Computed values

Formula, Space group, Functional, Result, experiment
orthorhombic KBCl4 (potassium tetrachloroborate), "Pmn21, orthorhombic", PBE, formation energy -1.37 eV/atom, -
orthorhombic EuCO3 (europous carbonate), "Pnma, orthorhombic", r2SCAN, maximum magnetic moment on an individual atom 6.79 Bohr magnetons; net magnetization 1.27 T; E(lowest non-FM order) − E(FM) 2 meV per magnetic atom, -
triclinic AsAu2S2, "P-1, triclinic", r²SCAN+rVV10, crystal density 7.38 g/cm³; energy relative to competing phases 69 meV/atom; cohesive energy per atom 3.41 eV/atom, -
tetragonal Cr5GePt4, "P4/m, tetragonal", PBE, formation energy -0.30 eV/atom, -
Rb2NaGdCl6, P21/c, r2SCAN, computed E_gap 4.43 eV, -
cubic NdTe (neodymium monotelluride), "Fm-3m, cubic", PBE, formation energy -1.42 eV/atom, "formation enthalpy -72 kcal/mol, or -1.56 eV/atom (298 K)"
tetragonal ordered Ga0.5Al0.5Sb, "P-4m2, tetragonal", r2SCAN, compression modulus 55 GPa, -
monoclinic GaRbS2, "C2/c, monoclinic", r²SCAN+rVV10, V/N 27.8 Å³/atom, -
Pd3Pt3Sn2Ge, P-62m, r2SCAN, formation energy -0.49 eV/atom, -
trigonal CoLiNaS2, "P3m1, trigonal", r²SCAN+rVV10, magnetization M 0.00 μ_B/atom, -
Cs3FeCl5, Cmcm, r²SCAN+rVV10, crystal density 3.83 g/cm³; energy relative to competing phases 43 meV/atom; cohesive energy per atom 3.48 eV/atom, -
LaYF6, Pmn21, r2SCAN, formation energy -4.47 eV/atom, -
BeP2O6, P6/mcc, r²SCAN+rVV10, magnetization M 0.00 μ_B/atom, -
rhombohedral Mo3O8Sn2, "R3m, rhombohedral", r²SCAN+rVV10, shear modulus 33 GPa; Young modulus 82 GPa, -
monoclinic CrF2 (chromous fluoride), "P21/c, monoclinic", r²SCAN+U+rVV10, magnetization M 1.33 μ_B/atom, -
orthorhombic MnNi2Rb2Se4, "Fmmm, orthorhombic", r²SCAN+rVV10, computed Eg^dir 0.23 eV, -
CsScO2, Cmce, r2SCAN, magnetization M 0.00 μ_B/atom, -
Ag2AlBS4, P2221, r2SCAN, crystal density 4.25 g/cm³; energy relative to competing phases 41 meV/atom; cohesive energy per atom 4.02 eV/atom, -
orthorhombic CrMoO4, "Cmmm, orthorhombic", r²SCAN+U, maximum magnetic moment on an individual atom 2.43 Bohr magnetons; net magnetization 0.73 T; E(lowest non-FM order) − E(FM) 15 meV per magnetic atom, -
orthorhombic perovskite O3SrTc, "Pnma, orthorhombic", PBE, crystal density 6.18 g/cm³; energy relative to competing phases -30 meV/atom; cohesive energy per atom 5.69 eV/atom, -
RbTaN2, R-3m, r2SCAN, magnetization M 0.00 μ_B/atom, -
rhombohedral LiVO3 (lithium metavanadate), "R3c, rhombohedral", PBE, crystal density 3.58 g/cm³; energy relative to competing phases 89 meV/atom; cohesive energy per atom 5.58 eV/atom, "LiVO3 (monoclinic, C2/c): density 3.0005 g/cm³"
CeCu3Co4O12, Im-3, r²SCAN+U, V/N 9.1 Å³/atom, -
Li3MnAs2, Ibam, PBE, crystal density 3.50 g/cm³; energy relative to competing phases 53 meV/atom; cohesive energy per atom 2.96 eV/atom; N(EF) 0.23 per eV per atom, -
orthorhombic AsHfPd, "Pnma, orthorhombic", r2SCAN, crystal density 11.83 g/cm³; energy relative to competing phases 89 meV/atom; cohesive energy per atom 5.29 eV/atom; N(EF) 0.49 per eV per atom, -
FeO2, I-4, r²SCAN+U, V/N 17.1 Å³/atom, FeO2 (P1): volume 14.21 Å³/atom (diffraction)
tetragonal Hg2SO4 (dimercury sulfate), "I-4m2, tetragonal", r2SCAN, magnetization M 0.00 μ_B/atom, -
trigonal Bi2Cd2Sn, "P-3m1, trigonal", r2SCAN, V/N 36.4 Å³/atom, -
tetragonal O6V2W, "P42/mnm, tetragonal", PBE, magnetization M 0.00 μ_B/atom, -
monoclinic AuCsS3, "C2/c, monoclinic", r²SCAN+rVV10, V/N 28.1 Å³/atom, -
cubic BaRbSb, "F-43m, cubic", r²SCAN+rVV10, crystal density 3.94 g/cm³; cohesive energy per atom 2.86 eV/atom, -
VZn3, P4/mmm, r2SCAN, compression modulus 105 GPa, -